[PBEsol] CrSbF6 [R-3], +1.5% shear strain between [1-100] and [0001] (remark: without LO-TO splitting): highest optical phonon frequency at Γ = 556 1/cm
[PBEsol] magnesium monoxide [P3m1], fixed ZnO cell (remark: without LO-TO splitting): highest optical phonon frequency at Γ = 667 1/cm [experiment: unstrained MgO (rocksalt, Fm-3m): highest zone-centre phonon = 396 cm⁻¹ (single crystal, 300 K, infrared spectroscopic ellipsometry)]
[HSE06] AgBSe2 [Cc] (remark: without LO-TO splitting): highest optical phonon frequency at Γ = 818 1/cm
[SevenNet-l3i5+D3(BJ) (machine-learned potential)] BaSrCa2Si2 [Pmn21] (remark: without LO-TO splitting): highest optical phonon frequency at Γ = 233 1/cm
[r2SCAN] Hf4AuZn [Cmmm] (remark: without LO-TO splitting): highest optical phonon frequency at Γ = 165 1/cm
[optPBE-vdW] WAlS4 [Cmmm], [100], [001] shear strain component = +1.8% (remark: without LO-TO splitting): highest optical phonon frequency at Γ = 423 1/cm
[HSE06] Cu3O [P6322] (remark: without LO-TO splitting): highest optical phonon frequency at Γ = 380 1/cm
[LDA] cadmium hafnate [R-3] (remark: without LO-TO splitting): highest optical phonon frequency at Γ = 668 1/cm